{"compound": "spinel LiTi2O4", "space_group": "Fd-3m", "method": "SCAN", "lattice constant a [Å]": 8.368, "experiment": "a = 8.405 Å (spinel, powder X-ray diffraction)"}
{"compound": "rhombohedral CsGeBr3", "method": "r2SCAN", "cohesive energy [eV per atom]": 2.95}
{"compound": "SnBaS2", "space_group": "No. 14", "method": "vdW-DF2", "remark": "it relaxed far from the starting structure", "lattice constant a [Å]": 6.355, "lattice constant b [Å]": 12.878, "lattice constant c [Å]": 6.454, "cell angle β [degrees]": 92.56, "experiment": "a = 6.092, b = 12.162, c = 6.246 Å (monoclinic, P21/c setting, powder XRD, on the paper's own axes)"}
{"compound": "Ni3La4O10", "space_group": "No. 64", "method": "r²SCAN+D4", "net moment [μB per atom]": 0.24}
{"compound": "SmNaP2S6", "space_group": "No. 14", "method": "r²SCANh", "remark": "4f levels left out", "computed least direct gap [eV]": 3.89}
{"compound": "Cd4As2Br3", "space_group": "Pa-3", "method": "optB86b-vdW", "lattice constant a [Å]": 12.684, "experiment": "a = 12.625 Å (150 K, diffraction)"}
{"compound": "Mg3Sb2", "space_group": "No. 164", "method": "vdW-DF3-opt2", "energy of formation [eV per atom]": -0.40, "experiment": "formation enthalpy -68.1 kcal/mol, or -0.591 eV/atom"}
{"compound": "CuAlTe2", "space_group": "I-42d", "method": "r²SCANh", "computed band gap [eV]": 2.29, "experiment": "band gap 2.06 eV (chalcopyrite, 300 K)"}